Simulation summary

At the HSE06 hybrid DFT level, In4B2N4AsP [Cm] shows a computed smallest direct gap of 0.430 eV and a hole conductivity effective mass (directional harmonic mean) of 0.136 m_e.
According to SCAN, Cd₃SbI₃ [Pm] has a computed smallest direct gap of 0.935 eV.
At the DFT (PBEsol) level, Y₃Ga₃In₂N₈ [P2/m] shows a computed smallest direct gap of 1.327 eV.
According to LAK, Lu₂AlNbO₇ [Cm] (under biaxial strain of +1.6% in the (001) plane, other dimensions fixed) has a computed smallest direct gap of 4.289 eV.
At the DFT (PBEsol) level, wurtzite MgTe (uniaxial ε_[112̄0] = -4.5%, ε⊥ = 0) shows a computed smallest direct gap of 2.414 eV. Experiment gives unstrained MgTe (β, wurtzite, P63mc) a band gap of 3.49 eV (direct).
According to PBE0, Cd₂Zn₃S₃Se₂ [R3m] (uniaxial ε_[0001] = +2.4%, ε⊥ = 0) has a computed smallest direct gap of 2.805 eV.
At the HSE06+D3(BJ) level, C₁₈H₁₄N₂S₄ [P2₁/c] (-1% biaxial strain parallel to (100)) shows a computed smallest direct gap of 3.145 eV, a strain energy of 0.137 meV atom⁻¹ and a mean in-plane stress (negative in compression) of -0.236 GPa.
According to HSE06 hybrid DFT, MgCu₂SiTe₄ [I4̄2m] has a computed smallest direct gap of 1.656 eV.
At the HSE06 hybrid DFT level, BaAgN [C2/c] (+2.4% uniaxial strain along [010], other dimensions held) shows a computed smallest direct gap of 1.261 eV.
At the GW (G0W0 from HSE06) level, BaCu2Se2 [Pnma] (-1.2% biaxial strain in the (001) plane) shows a computed smallest direct gap of 1.629 eV. In experiments on unstrained BaCu2Se2 (Pnma), the band gap is 1.63 eV (diffuse reflectance).
According to TASK, KInI₃ [R3] has a computed smallest direct gap of 1.911 eV.
At the HSE06@PBE level, Mg₂SiGeO₆ [P1] (under uniaxial strain of -1.5% in the [001] direction) shows a computed smallest direct gap of 2.461 eV.
At the HSE06 hybrid DFT level, Li₂SiSO₆ [R3] shows a computed smallest direct gap of 7.456 eV, a hole conductivity effective mass (directional harmonic mean) of 3.199 m_e, an arithmetic mean of the Voigt and Reuss shear moduli of 69.65 GPa, an aggregate Young's modulus Y (VRH) of 174.9 GPa, an elastic tensor component C11 of 429.4 GPa and an elastic tensor component C12 of 128.2 GPa.
According to evGW0@r2SCAN, W3MoO12 [I4mm] (+2.4% uniaxial strain along [100]) has a computed smallest direct gap of 1.112 eV and a median optical transition energy E_med of 5.141 eV.
According to MS-PBEl, HgZn4S3Se2 [Imm2] has a computed smallest direct gap of 1.291 eV.
At the revPBE0 level, Al2Te3 [I41md] (+3.6% uniaxial strain along [110], other dimensions held) shows a computed smallest direct gap of 3.344 eV. Experimentally, unstrained Al2Te3 (wurtzite, P63mc) has an optical gap of 2.2 eV (300 K).
According to GLLB-SC, CuAlSSe [I212121] (+2% biaxial strain in the (010) plane) has a computed smallest direct gap of 3.022 eV.
At the evGW0@r2SCAN level, C₂₀H₁₀N₂ [P1̄] (under 6 GPa pressure) shows a computed smallest direct gap of 1.818 eV.
According to DFT (PBEsol), LaTaN₂O [Fmmm] (initial symmetry C2/m) has a computed smallest direct gap of 0.779 eV. As measured, LaTaN2O (alloy, Imma) has a band gap of 2.0 eV (optical measurement).
At the HSE12s level, TlI-type SnS (+1% biaxial strain parallel to (001)) shows a computed smallest direct gap of 1.189 eV. As measured, unstrained SnS (α, orthorhombic) has a smallest direct gap of 1.3 eV.
According to MN12-SX, Cd3Be2Se4Te [R3m] (+3% uniaxial strain along [0001]) has a computed smallest direct gap of 0.617 eV.
According to HSE06 hybrid DFT, Zn₂AlBiO₆ [R3] has a computed smallest direct gap of 2.139 eV and a median optical transition energy E_med of 8.351 eV.
At the WC level, RbTlSc₂Se₄ [P6̄m2] (using the RbTlSc₂S₄ cell parameters) shows a computed smallest direct gap of 1.552 eV.
According to HSE06+D3, H4GeNI3 [R3] (remark: doubtful: two programs disagree under rev-vdW-DF2) has a computed smallest direct gap of 2.241 eV.
At the BLYP level, ScGe₃O₆H₃ [R3m] shows a computed smallest direct gap of 2.377 eV.
According to HSE06 hybrid DFT, Mg4HgSe5 [R-3m] has a computed smallest direct gap of 1.484 eV and a median optical transition energy E_med of 5.909 eV.
According to TASK, CsTaAs₂O₈ [C2/m] (+1% biaxial strain parallel to (010)) has a computed smallest direct gap of 4.547 eV.
At the optB88-vdW level, SiH₄ [I4̄3m] (under 1 GPa pressure) shows a computed smallest direct gap of 6.408 eV.
At the DFT (PBEsol) level, GeSi₇ [Cm] shows a computed smallest direct gap of 0.781 eV.
According to PBEsol+D3, C32H16O6 [P21/c] has a computed smallest direct gap of 0.770 eV.
According to DD-r2SCANH, Ba₃Bi₂ [R3̄c] has a computed smallest direct gap of 1.562 eV.
According to DFT (PBEsol), CdPb₂ZnO₄ [Imm2] (under 7.5 GPa pressure) has a computed smallest direct gap of 1.038 eV.